Crystal & Space group & System & Functional & Result & experimental value \\
\hline
Ba2U2O7 & Imma & - & r2SCAN+U & bulk modulus K 112 GPa & - \\
ZrNbO4F & P2221 & - & DFT (r2SCAN) & CBM effective mass 1.78 m_e & - \\
BZT (Ba$_3$ZnTa$_2$O$_9$) & - & - & DFT (r2SCAN) & κ$_L$ along a at 300 K (BTE, r2SCAN) 5.04 W/m-K; κ$_L$ along b at 300 K (r2SCAN, phonon BTE) 5.04 W/m-K; κ$_{ph}$ ∥ c (300 K, BTE, r2SCAN) 4.17 W/m-K; phonon mean free path at which the normalized cumulative κ$_L$ reaches 0.5 (BTE with r2SCAN, T = 300 K) 10.2 nm; directionally averaged lattice thermal conductivity κ$_l$ at 300 K for a monoisotopic composition (Peierls–Boltzmann equation, r2SCAN) 4.77 W/m-K; r2SCAN BTE 4ph share of heat-carrying phonon scattering at T = 300 K 8.2 % & thermal conductivity = 3.9 W/(m K) (complex perovskite, ceramic) \\
LaSbTe & P4/nmm, tetragonal & - & r2SCAN+rVV10 & volume 31 Å³ per atom & - \\
Ta5W2 & R-3m & - & DFT (r2SCAN) & magnetic moment per atom 0.0 μB per atom & - \\
Na$_3$HfNbSi$_3$O$_{12}$ & Cc, monoclinic & - & DFT (r2SCAN) & theoretical band gap E$_g$ 3.6 eV & - \\
TaNbW & Fmm2 & - & r2SCAN+rVV10 & modulus of elasticity in shear 60 GPa; Young's modulus of elasticity 165 GPa & TaNbW (bcc, Im-3m): Young's modulus = 316.7 GPa (film, nanoindentation) \\
MgHg$_2$S$_3$ & Imm2, orthorhombic & - & AMSET without the carriers' screening of phonons (r2SCAN's bands fitted to HSE06's, with spin-orbit coupling) & n-type carrier mobility at 600 K computed with AMSET 61 cm² V⁻¹ s⁻¹; maximum n-type power factor at 600 K (AMSET) 2.7 μW/(cm K²); thermoelectric power from AMSET for 10¹⁹ electrons/cm³ at 600 K -173 μV/K; peak n-type ZT at 600 K with an assumed lattice thermal conductivity 0.14; electron drift mobility along the second-best axis at T = 600 K from AMSET 58 cm² V⁻¹ s⁻¹; electron POP scattering rate at 600 K (undoped crystal) 154.4 per ps & - \\
Hf$_2$CuGe$_2$ & P4/mbm, tetragonal & - & DFT (r2SCAN) & D$_{calc}$ 11.08 g/cm³; energy relative to the most stable decomposition products 125 meV/atom; atomization energy per atom 5.36 eV atom⁻¹; DOS at E$_F$ 0.23 per eV per atom & - \\
AgAsO$_2$ & C2, monoclinic & (001) slab & DFT (r2SCAN) & E$_{vac}$ − E$_{VBM}$ 5.2 eV & - \\
rock-salt GaN & Fm-3m, cubic & - & hybrid DFT (HSE06) & theoretical E$_g$^dir 4.14 eV & GaN (wurtzite, P63mc): band gap = 3.4 eV (optical) \\
MgHf$_3$N$_4$ & I4/mmm, tetragonal & spin-orbit: if heavy & the bands' velocities (r2SCAN, with PBEsol's spin-orbit correction) & ħω_p (r2SCAN, incl. any SOC correction) 6.14 eV & - \\
YCo$_3$ & R-3m, rhombohedral & (10-11) slab & DFT (r2SCAN) & surface formation energy 1.6 J/m² & - \\
Ag2HgSnTe2S2 & C2 & - & r2SCAN+rVV10 & bulk modulus K 43 GPa & - \\
Sc$_3$GaO$_6$ & Ia-3, cubic & - & hybrid DFT (HSE06) & theoretical E$_g$^dir 4.41 eV & - \\
MnPt$_{12}$In$_3$ & P4/mmm, tetragonal & - & DFT (r2SCAN) & D$_{calc}$ 17.92 g/cm³; energy relative to the most stable decomposition products 6 meV/atom; atomization energy per atom 5.36 eV atom⁻¹; DOS at E$_F$ 0.86 per eV per atom & - \\